DFT results

Hg₂ZnS₂Se(112̄0) surface (#156), 6.2 Å film
functional: PBE
computed VBM–CBM gap: 1.15 eV

SrAlGeH (P3m1)
functional: PBEsol
a: 4.232 angstrom
cell length c: 4.840 angstrom
ρ_calc: 4.164 g cm⁻³
mean NN distance: 2.122 angstrom
shortest interatomic distance: 1.756 angstrom
observed: a = 4.244 Å (powder diffraction)